First-principles data

PBEsol predicts that MgHfSe3 (space group R-3, No. 148) has a bulk modulus of 65 GPa.

TM predicts that α-silver aluminate ((10-10) biaxial strain, ε = +0.8%) has a volume of 11.1 Å³ per atom. In experiments on unstrained AgAlO2 (P63/mmc), the volume is 11.09 Å³/atom (diffraction).

LDA+U predicts that Mg4ZnS3Se2 (space group R3m, No. 160) has a volume of 22.4 Å³ per atom.

MACE-MPA-0 (machine-learned potential) predicts that In3IrAu2 (space group P4/mmm, No. 123) (remark: doubtful: it relaxed to a cell whose proportions differ from the given one's by over 8%) has a formation energy of -0.06 eV per atom.

PET-MAD-S 1.6 (machine-learned potential) predicts that In2Al2PBi3 (space group P3m1, No. 156) has a shear modulus (Hill average) of 21.41 GPa, a Young's modulus (Hill average) of 55.45 GPa, an elastic constant C11 of 74.05 GPa, an elastic constant C12 of 32.12 GPa, an elastic constant C13 of 25.31 GPa and an elastic constant C33 of 92.82 GPa.

HSE06 gives Cd2Zn2S3Se (space group Cmm2, No. 35) a calculated band gap of 2.28 eV.

PBE0 predicts that LiAgIn2Te4 (space group I-4, No. 82) (in the LiAgGa2Te4 lattice) has a calculated band gap of 2.52 eV.

LDA (VWN) gives AuAlS2 (space group Ibam, No. 72) (remark: doubtful: it includes the strain energy of another functional's geometry) an energy relative to the R-3m structure of 69.63 meV/atom.

RPA@r²SCAN predicts that aluminum monoselenide (space group Fm-3m, No. 225) has a formation energy of -0.54 eV per atom.

HSE06 gives Mg2NiN2 (space group C2/m) (-1.5% biaxial strain in the (001) plane) (remark: doubtful) a calculated band gap of 0.93 eV.

HSE06 gives Rb2TeO3 (space group P321) (+1.5% biaxial strain in the (0001) plane) a calculated band gap of 4.78 eV.

r2SCAN gives TaTi2SiC4 (space group P3m1, No. 156) (remark: without LO-TO splitting) a highest zone-center phonon frequency of 769 cm⁻¹.